First-principles data

BiTb₃O₇ [Cmcm, #63]
functional: HSE06
ΔHf: -2.80 eV per atom

AuMo₂Ti [P4/nmm, #129]
functional: r2SCAN
ΔHf: -0.27 eV per atom

AlBe₂CuS₄ [Pmn2₁, #31]
functional: r2SCAN
ΔHf: -1.07 eV per atom

Li₃AsSe₄ [I4̄2m, #121]
functional: r2SCAN+rVV10
ΔHf: -0.82 eV per atom

SnCaS₂ [P2₁/m, #11]
functional: HSE06+D3
ΔHf: -1.45 eV per atom

ferric oxide (Fe₂O₃) [Pbcn, #60]
functional: HSE06
ΔHf: -1.69 eV per atom
expt.: Fe2O3 (R-3c): formation enthalpy -825.5 kJ/mol (298 K)

senarmontite (antimony trioxide)
functional: r2SCAN
ΔHf: -1.40 eV per atom
expt.: formation enthalpy -336.8 kcal/mol for Sb4O6 (senarmontite, cubic, 298 K)

BiLa₃O₃ [Pnnm, #58], nonmagnetic calculation
functional: r2SCAN
ΔHf: -3.04 eV per atom

NbZr₂Hf₂C₄N [C2/m, #12]
functional: r2SCAN
ΔHf: -1.18 eV per atom

AlScP₂ [P3m1, #156]
functional: r2SCAN
ΔHf: -0.98 eV per atom

antiferrodistortive strontium titanate
functional: r2SCAN
ΔHf: -3.47 eV per atom
expt.: SrTiO3 (perovskite, Pm-3m): formation enthalpy -397 kcal/mol (298 K)

WNb₁₂Ta₃Cu₁₆O₄₈ [Cm, #8]
functional: r2SCAN
ΔHf: -2.14 eV per atom

MoIn₂₃Sc₈S₄₇Cl [P1, #1]
functional: r2SCAN
ΔHf: -1.08 eV per atom

TaO₅N [Immm, #71]
functional: HSE06
ΔHf: -1.43 eV per atom

Cu₂La₄Te₃ [Cmc2₁, #36]
functional: r2SCAN
ΔHf: -1.27 eV per atom

ordered Ge₀.₇₅Si₀.₂₅O₂ [P4̄, #81]
functional: r2SCAN
ΔHf: -2.05 eV per atom

Al₂Au₆MgAg₃O₆ [Cm, #8]
functional: r2SCAN
ΔHf: -1.27 eV per atom

Y6Pt7Zn [R-3]
functional: r2SCAN
ΔHf: -1.19 eV per atom

Be₅Zn₂Hg₃Te₁₀ [C222, #21]
functional: r2SCAN
ΔHf: -0.38 eV per atom

Ga₄As₂O₉ [Cccm, #66]
functional: r2SCAN
ΔHf: -1.74 eV per atom

Zn₄As₂Se [I4̄2d, #122]
functional: r2SCAN+rVV10
ΔHf: -0.26 eV per atom

Au2Zr5N4 [P-3m1]
functional: r2SCAN
ΔHf: -1.34 eV per atom

Bi₃LaK₃CsS₈ [R3̄m, #166]
functional: r2SCAN+rVV10
ΔHf: -1.24 eV per atom

Bi₄Mo₁₄Cs [P4/mmm, #123]
functional: r2SCAN
ΔHf: 0.07 eV per atom

MoW₂Fe₂O₁₂ [P2₁/c, #14]
functional: r2SCAN+U
ΔHf: -1.96 eV per atom

arsenic (As) [P3̄m1, #164]
functional: r2SCAN+rVV10
ΔHf: 0.01 eV per atom
expt.: As (γ yellow): formation enthalpy 3.53 kcal/mol (298 K)

TlCa5Co2(SeO3)8 [C2]
functional: r2SCAN+U
ΔHf: -1.72 eV per atom

Bi₂₃GdSe₃₀S₆ [Cm, #8]
functional: r2SCAN+rVV10
ΔHf: -0.43 eV per atom

Co₁₅Zn₇CuPbS₃₂ [R3m, #160]
functional: r2SCAN
ΔHf: -0.60 eV per atom

Tl2SrO2 [P63/mmc]
functional: rev-vdW-DF2
ΔHf: -1.55 eV per atom

CoPt [P63/mmc]
functional: r2SCAN
ΔHf: -0.09 eV per atom
expt.: CoPt (P4/mmm): formation enthalpy -25 kJ/mol (thermochemical compilation)

SrNi2In2 [C2/m]
functional: r2SCAN
ΔHf: -0.29 eV per atom